ordered In<sub>0.75</sub>Al<sub>0.25</sub>P [Pmm2, no. 25], neutral Al<sub>In</sub> (site 1 of 2), 32-atom cell by HSE06 -> calculated largest gap near E<sub>F</sub> 1.902 eV, calculated HOMO-LUMO gap 1.902 eV [expt.: In0.75Al0.25P (alloy, P63mc): band gap 2.05 eV (nanostructure, 300 K, cathodoluminescence)]
ordered SrS<sub>0.25</sub>Se<sub>0.75</sub> [R-3m, no. 166] by PBE -> calculated largest gap near E<sub>F</sub> 2.244 eV, calculated HOMO-LUMO gap 2.244 eV
Li<sub>2</sub>PdO<sub>2</sub> [Immm, no. 71], neutral O<sub>i</sub>, 45-atom cell by optB88-vdW -> calculated largest gap near E<sub>F</sub> 0.699 eV, calculated HOMO-LUMO gap 0.699 eV
KAuC2N2 [R-3], Sr substituting for K (site 1 of 2), 1 in 6 by PBEsol (remark: doubtful: the moment doesn't fit the electron count, so bands are partly filled on this k-mesh) -> calculated largest gap near E<sub>F</sub> 2.532 eV, calculated HOMO-LUMO gap 0.000 eV
ZnSnN<sub>2</sub> [R3m, no. 160] by LDA -> calculated largest gap near E<sub>F</sub> 0.263 eV, calculated HOMO-LUMO gap 0.000 eV
Mo4S5Se3 [P3m1] by RPBE -> calculated largest gap near E<sub>F</sub> 0.540 eV, calculated HOMO-LUMO gap 0.540 eV
LaOI [P4/nmm], neutral O vacancy, 24-atom cell by HSE06@PBE -> calculated largest gap near E<sub>F</sub> 3.052 eV, calculated HOMO-LUMO gap 1.969 eV [expt.: undoped LaOI (P4/nmm): band gap 4.82 eV (powder, diffuse reflectance)]
4H-Ge [P6<sub>3</sub>/mmc, no. 194], Si<sub>Ge</sub> (site 2 of 2), 1 in 32 by HSEsol -> calculated largest gap near E<sub>F</sub> 0.610 eV, calculated HOMO-LUMO gap 0.610 eV
Bi<sub>2</sub>Te<sub>3</sub>, atomically thin sheet by SCAN -> calculated largest gap near E<sub>F</sub> 1.086 eV, calculated HOMO-LUMO gap 1.086 eV
ordered Ga<sub>0.25</sub>Al<sub>0.75</sub>N [P3m1, no. 156], C<sub>N</sub> (site 1 of 4), 1 in 16 by PBE -> calculated largest gap near E<sub>F</sub> 3.095 eV, calculated HOMO-LUMO gap 0.000 eV [expt.: Ga0.25Al0.75N (alloy, P63mc): band gap 5.2 eV (film, doped, 295 K, photoluminescence)]
In<sub>2</sub>Ga<sub>3</sub>AlN<sub>6</sub> [Cm, no. 8] by HSE06@PBE -> calculated largest gap near E<sub>F</sub> 2.067 eV, calculated HOMO-LUMO gap 2.067 eV
MoPBr, neutral P-on-Br antisite in a sheet, 36-atom cell by HSE06 -> calculated largest gap near E<sub>F</sub> 0.410 eV, calculated HOMO-LUMO gap 0.253 eV
Ga<sub>4</sub>Al<sub>2</sub>P<sub>5</sub>As [Pmm2, no. 25], neutral v<sub>P</sub> (site 1 of 5), 48-atom cell by PBEsol (remark: doubtful) -> calculated largest gap near E<sub>F</sub> 0.560 eV
Al2GaInN4 [Cm] by PBE0 -> calculated largest gap near E<sub>F</sub> 3.510 eV, calculated HOMO-LUMO gap 3.510 eV
Ge<sub>2</sub>Si [Imma, no. 74], Bi<sub>Ge</sub> (next to 4 Ge), 1 in 20 by PW91 -> calculated largest gap near E<sub>F</sub> 0.352 eV, calculated HOMO-LUMO gap 0.000 eV
Bi<sub>2</sub>Sb<sub>4</sub>Se<sub>2</sub>Te<sub>7</sub> [Cm, no. 8], I<sub>Te</sub> (site 6 of 7), 7.14% I by PBEsol -> calculated largest gap near E<sub>F</sub> 0.333 eV, calculated HOMO-LUMO gap 0.000 eV
In2YAlN4 [P3m1], under +1.5% of biaxial strain in the (0001) plane (on the ordered crystal's own axes) by HSE03 -> calculated largest gap near E<sub>F</sub> 1.444 eV, calculated HOMO-LUMO gap 1.444 eV
AsSbSTe<sub>2</sub>, neutral v<sub>S</sub> in a sheet, under +1.5% of biaxial strain in its plane, 35-atom cell by PBE+D3(BJ) -> calculated largest gap near E<sub>F</sub> 0.461 eV, calculated HOMO-LUMO gap 0.107 eV
Li<sub>6</sub>ZnCl<sub>8</sub> [Fm-3m, no. 225], neutral Cl<sub>i</sub>, 30-atom cell by PBE0@PBE (remark: doubtful) -> calculated largest gap near E<sub>F</sub> 2.908 eV
Cd2ZnSeTe2 [Imm2], V substituting for Zn, 1 in 5 by r²SCAN0 (remark: doubtful) -> calculated largest gap near E<sub>F</sub> 2.205 eV
ordered Mg<sub>0.5</sub>Cd<sub>0.5</sub>S [R3m, no. 160] by HSE06@PBE -> calculated largest gap near E<sub>F</sub> 2.895 eV, calculated HOMO-LUMO gap 2.895 eV
Ba2ZrSnO6 [P4/mmm] by HSE06@PBE -> calculated largest gap near E<sub>F</sub> 5.125 eV, calculated HOMO-LUMO gap 5.125 eV [expt.: BaZr0.5Sn0.5O3 (alloy, Pm-3m): band gap 4.2 eV (UV-vis diffuse reflectance at room temperature)]
Al4As3P [P-43m] by HSE06@PBE -> calculated largest gap near E<sub>F</sub> 2.009 eV, calculated HOMO-LUMO gap 2.009 eV
MgCd<sub>4</sub>ZnS<sub>6</sub> [P3m1, no. 156] by HSE06@PBE -> calculated largest gap near E<sub>F</sub> 2.325 eV, calculated HOMO-LUMO gap 2.325 eV
wurtzite CdSe [P6<sub>3</sub>mc, no. 186] by LDA -> calculated largest gap near E<sub>F</sub> 0.339 eV, calculated HOMO-LUMO gap 0.339 eV [expt.: band gap 1.7 eV (hexagonal)]
CuPt-ordered Ga<sub>0.5</sub>Al<sub>0.5</sub>As [R3m, no. 160], Cd<sub>Ga</sub>, 1 in 7 by PBE -> calculated largest gap near E<sub>F</sub> 0.958 eV, calculated HOMO-LUMO gap 0.000 eV
Mg<sub>2</sub>CdZnO<sub>4</sub> [Pm, no. 6], under +0.8% of biaxial strain in the (001) plane (on the ordered crystal's own axes) by LDA -> calculated largest gap near E<sub>F</sub> 1.207 eV, calculated HOMO-LUMO gap 1.207 eV
GeSi<sub>2</sub> [C2/m, no. 12] by GFN1-xTB (tight binding) -> calculated largest gap near E<sub>F</sub> 0.368 eV, calculated HOMO-LUMO gap 0.368 eV
MgZn5O6 [R3] by HSE06 -> calculated largest gap near E<sub>F</sub> 2.811 eV, calculated HOMO-LUMO gap 2.811 eV
RbKBrI [P4/mmm, no. 123] by B3LYP -> calculated largest gap near E<sub>F</sub> 5.381 eV, calculated HOMO-LUMO gap 5.381 eV
α-Al<sub>2</sub>O<sub>3</sub> [R-3c, no. 167], Si<sub>Al</sub>, 1 in 16 by AM05 -> calculated largest gap near E<sub>F</sub> 4.366 eV, calculated HOMO-LUMO gap 0.208 eV [expt.: undoped Al2O3 (R-3c): band gap 9.0 eV]
Sc<sub>2</sub>H<sub>3</sub>F<sub>3</sub> [R32, no. 155] by r2SCAN -> calculated largest gap near E<sub>F</sub> 3.912 eV, calculated HOMO-LUMO gap 3.912 eV